| formula | symmetry | system | functional | remark | result | expt. |
|---|---|---|---|---|---|---|
| orthorhombic CdSn5Se6 | Cmm2 | - | GGA-PBEsol | - | density of states within about 0.4 eV of the Fermi level 0.176 states/eV per atom | - |
| Cd3STe2 | I-4m2 | +2% biaxial strain in the (100) plane | GGA-PBE | - | lattice constant c 19.34 Å; density 5.233 g/cm³; mean distance to the nearest neighbour 2.743 Å; shortest distance from S to its first shell of neighbours 2.631 Å; longest distance from S to its first shell of neighbours 2.662 Å; strain normal to the (100) plane -1.640 % | - |
| rhombohedral ordered InP0.6As0.4 | R3m | - | GFN1-xTB (tight binding) | - | bulk modulus 61 GPa | - |
| tetragonal LiHg2Si2 | P4/mbm | at the lattice parameters of LiRh2Si2 | r²SCAN | doubtful | density of states within about 0.2 eV of the Fermi level 0.242 states/eV per atom | - |
| monoclinic Fe4CoNi | Pm | - | vdW-DF-C09 | - | net moment 2.05 μB per atom | - |
| Fe3Co2Ni2 | Cm | - | EAM (force field) | - | lowest optical phonon at the zone centre (negative if imaginary) 144.0 cm⁻¹ | - |
| rhombohedral TiRuO3 | R3c | - | GGA-PBE | - | mean electron mass 1.32 electron masses | - |
| orthorhombic La2YAl3O9 | Cmmm | +3% (001) biaxial strain | mBJ | doubtful | hole mass (harmonic mean over directions) 1.043 m_e | - |
| ScGe2GaTe5 | P3m1 | - | GGA-PBEsol | - | density of states within about 0.2 eV of the Fermi level 0.401 states/eV per atom | - |
| trigonal Al2B4N5P | P3m1 | - | rVV10 | - | calculated band gap 0.00 eV | - |
| LaSc2RuO6 | R3 | - | GGA-PBEsol | - | largest spin moment on one atom 0.592 μB | - |
| rhombohedral Li2MnV3O8 | R3m | - | GGA-PBE | doubtful: the gap is so narrow that the bands may be inverted | mean electron mass 1.74 electron masses | - |
| SnGe9 | Imm2 | - | GGA-PBEsol | - | longest distance from Sn to its first shell of neighbours 2.629 Å | - |
| monoclinic ordered Sb2S1.5Se1.5 | P21/m | +1% (001) biaxial strain, out-of-plane dimension fixed | HSE06 | - | calculated smallest direct gap 1.528 eV | Sb2S1.5Se1.5 (alloy, Pnma): band gap = 1.33 eV (nanostructure, optical absorption) |
| monoclinic CuZr | Cm | - | GGA-PBEsol | - | volume 16.9 Å³ per atom | - |
| WMoO6 | P4/mmm | at 4 GPa | vdW-DF-cx | - | density of states within about 0.2 eV of the Fermi level 0.104 states/eV per atom | - |
| rhombohedral TaCr3Si4 | R3 | uniaxial strain ∥ [0001]: +1% | GGA-PBE | - | calculated band gap 0.00 eV | - |
| PbHgSe2 | R-3m | - | PW91 | doubtful | density of states within about 0.2 eV of the Fermi level 0.164 states/eV per atom | - |
| tetragonal Sr2MnAlO6 | P4/mmm | - | revPBE | - | calculated band gap 0.00 eV | - |
| orthorhombic ordered Cs0.5Li0.5TaO3 | Pmm2 | - | SevenNet-0 (machine-learned potential) | - | shear modulus (Hill average) 22.81 GPa; Young's modulus (Hill average) 55.98 GPa | - |
| rhombohedral Hf2CSi | R-3m | - | GGA-PBE | - | density of states within about 0.2 eV of the Fermi level 0.353 states/eV per atom; mean Fermi velocity 5.949 10⁵ m/s | - |
| orthorhombic FePI | Pmn21 | - | GGA-PBEsol | without LO-TO splitting | top optical phonon 397 cm⁻¹ | - |
| hexagonal ordered Sn0.5Ge0.5 | P63mc | - | GGA-PBEsol | - | elastic constant C44 25.87 GPa; Poisson's ratio (Hill average) 0.250; Vickers hardness (empirical estimate) 4.805 GPa; longitudinal speed of sound in a polycrystal 4.141 km/s; transverse speed of sound in a polycrystal 2.391 km/s; elastic Debye temperature 258.6 K | - |
| hexagonal InNbS4 | P-6m2 | - | PBE+D3(BJ) | - | energy of formation -0.61 eV per atom | - |
| monoclinic Li3Ni4NbO8 | C2/m | - | PBE+U | - | largest spin moment on one atom 1.760 μB | - |
| monoclinic ZnCd2WN4 | Pc | +0.75% (001) biaxial strain | GLLB-SC | - | mean electron mass 0.68 electron masses | - |
| orthorhombic ordered Cd0.25Zn0.75 | Pmm2 | uniaxial strain ∥ [010]: +1.6% | GGA-PBE | - | lattice constant a 2.990 Å; lattice constant b 4.411 Å; lattice constant c 5.250 Å; density 7.401 g/cm³; mean distance to the nearest neighbour 2.777 Å; shortest distance from Zn to its first shell of neighbours 2.747 Å | - |
| Na2SnAs2 | Ibam | - | GGA-PBEsol | - | energy of formation -0.29 eV per atom | - |
| tetragonal Au8O3S | P-42m | +0.8% (001) biaxial strain | PW91 | - | mean electron mass 0.62 electron masses | - |
| cubic MoSi | P213 | - | PET-MAD-S 1.6 (machine-learned potential) | - | energy of formation -0.37 eV per atom | - |
| monoclinic InGaO3 | C2/m | - | GGA-PBEsol | - | mean electron mass 0.18 electron masses | - |
| NaCl-type lanthanum antimonide | - | +1.5% (001) biaxial strain | GGA-PBE | - | lowest optical phonon at the zone centre (negative if imaginary) 104.5 cm⁻¹ | - |